Simulation summary

formula	symmetry	system	theory	remark	result	experiment
silver (Ag)	No. 225	-	DFT-PBE	-	lattice constant a 4.146 Å; density 10.05 g/cm³; mean distance to the nearest neighbour 2.932 Å; shortest distance between two atoms 2.932 Å	a = 4.085 Å (fcc), density = 10.5 g/cm³ (bulk)
Hg2Te3Zn(010)	No. 44	6.9 Å film	PBEsol+D3	-	calculated smallest direct gap 1.339 eV	-
ordered Si0.5Ge0.25Sn0.25(11-20)	No. 160	8.2 Å film, hydrogen-capped	DFT-r2SCAN	doubtful: it includes the strain energy of another functional's geometry	surface energy relative to the bulk and H2 molecules 0.198 J/m²	-
HfSTe	P3m1	sheet, 2 layers	rev-vdW-DF2	doubtful	work function 4.2 eV	-
Bi3SbTe6	No. 8	-	r2SCAN+D4	-	electron effective mass 0.10 electron masses	-
Al2GaInO6	No. 146	-	vdW-DF-cx	-	electron effective mass 0.28 electron masses	-
fcc calcium(110)	-	5.9 Å film	DFT-r2SCAN	-	density of states within about 0.2 eV of the Fermi level 1.531 states/eV per atom	-
TiNb3C2N2	P-6m2	neutral N vacancy, 32-atom cell, from the pure elements	PET-MAD-S 1.6 (machine-learned potential)	-	formation energy 2.7 eV	-
BeCd4Se2Te3(010)	No. 8	6.5 Å film	PBEsol+D3	doubtful: it includes the strain energy of another functional's geometry	surface energy 0.5 J/m²	-
boron phosphide (BP)	No. 166	(11-20) facet, 6.4 Å film	DFT-HSE06	-	ionization energy 5.7 eV	-
BiRh2SbZr2	No. 160	-	r2SCAN+rVV10	-	hole mass (harmonic mean over directions) 0.371 m_e	-
CuAu-type BiNa	-	-	r2SCAN+D4	doubtful: it includes the strain energy of another functional's geometry	formation energy -0.4 eV per atom	formation enthalpy = -15.6 kcal/mol (298 K)
Mo3NbSe8	No. 25	S substituting for Se (site 3 of 4), 1 in 16	PBE+D3(BJ)	doubtful	density of states within about 0.4 eV of the Fermi level 0.280 states/eV per atom	-
MgZnF4	Cmmm	neutral H interstitial, under -2% of biaxial strain in the (001) plane ({001} on the underlying tetragonal axes), 24-atom cell, from the pure elements	DFT (LDA)	-	formation energy 2.5 eV	-
MgGeO3	C2/m	-	DFT-PBEsol	-	electron effective mass 0.31 electron masses	-
1T-HfS2	P-3m1	sheet, 4 layers	optB88-vdW	-	cleavage energy 0.4 J/m²	-
gadolinium nitride (GdN)	No. 225	-	DFT-PBEsol	-	density of states within about 0.2 eV of the Fermi level 0.059 states/eV per atom; spin polarisation near the Fermi level 72.41 %; largest spin moment on one atom 6.810 μB	GdN (Fm-3m): ordered moment = 7 μB (film, 79.4 nm, for Gd, SQUID saturation magnetisation)
Te8WZr	No. 89	-	DFT-PBE	-	volume 31 Å³ per atom	-
MgZnO2	Cmmm	(100) surface, 15.5 Å film	SevenNet-l3i5 (machine-learned potential)	-	surface energy 2.6 J/m²	-
monoclinic Cr3Se4	C2/m	(110) surface, 3.5 Å film	DFT-PBE	-	calculated band gap 0.0 eV	-
BC2Sc2	No. 139	neutral antisite B on the C sublattice, under -0.75% of biaxial strain in the (001) plane, 25-atom cell, from the pure elements	PET-OMat-S (machine-learned potential)	-	formation energy 1.2 eV	-
aluminum tantalate (AlTaO4)	No. 12	(001) facet, 12.4 Å film	DFT-r2SCAN	doubtful: it includes the strain energy of another functional's geometry	surface energy 1.0 J/m²	-
Mg3Sn	Pm-3m	neutral Mg-on-Sn antisite, 32-atom cell, Sn-rich	DFT-r2SCAN	doubtful	formation energy 0.9 eV	-
AlAsIn2P2	No. 119	Ge substituting for As, 1 in 5	DFT-PBEsol	-	lattice constant a 4.079 Å; lattice constant c 17.65 Å; mean distance from the doped site to its 4 nearest neighbours 2.576 Å; change in volume per atom 0.130 %	-